HSE06@PBE predicts that the (11-20) face of Cd2SSe (P3m1, No. 156) (thickness t = 8.4 Å) has a theoretical VBM–CBM gap of 2.57 eV.
HSE06@PBE gives BaGa2As2 (P21/c) a theoretical VBM–CBM gap of 1.64 eV.
PBE+D3(BJ) gives AlGaO3 (R3c, No. 161) a theoretical VBM–CBM gap of 3.89 eV. In experiments on AlGaO3 (alloy, R-3c), the band gap is 6.45 eV (film, XPS energy-loss onset).
DFT (LDA) gives In2Rb2Br3F3 (R3m, No. 160) a theoretical VBM–CBM gap of 2.24 eV.
HSE06@PBE predicts that LiNa2AgO2 (C2/c) has a theoretical VBM–CBM gap of 2.96 eV.
HSE06@PBE predicts that Ca6As3BrCl2 (P31m, No. 157) has a theoretical VBM–CBM gap of 2.39 eV.
hybrid DFT (HSE06) predicts that wurtzite CdSe (P63mc) has a theoretical VBM–CBM gap of 1.57 eV. In the lab, it shows a band gap of 1.73 eV (bulk).
DFT-PBEsol predicts that the (010) face of Ge2STe (Cm, No. 8) (thickness t = 10.0 Å) has a theoretical VBM–CBM gap of 0.54 eV.
RPBE gives MoW2Si6 (C222, No. 21) a theoretical VBM–CBM gap of 0.00 eV.
HSE06@PBE predicts that a (11-20) film of KBiS2 (about 10 Å thick, with Rb for the outermost K) has a theoretical VBM–CBM gap of 1.87 eV.
DFT-PBE gives SrNaP (P-62m, No. 189) a theoretical VBM–CBM gap of 1.24 eV.
HSE06@PBE predicts that H5As3O10 (P-1, No. 2) has a theoretical VBM–CBM gap of 5.04 eV.
HSE06@PBE gives K8SnSi3O12 (Pm) a theoretical VBM–CBM gap of 4.76 eV.
DFT (r2SCAN) predicts that the (100) face of AgCo3 (I4/mmm, No. 139) (thickness t = 5.5 Å) has a theoretical VBM–CBM gap of 0.00 eV.
hybrid DFT (HSE06) gives the (10-10) face of Sn2PbSSe2 (P-3m1, No. 164) (thickness t = 10.9 Å) (remark: doubtful: the step to a band edge, which was taken from another method's bands, may not hold here) a theoretical VBM–CBM gap of 0.65 eV.
r2SCAN+SOC gives Pb4InTe5 (I4/mmm, No. 139) a theoretical VBM–CBM gap of 0.00 eV.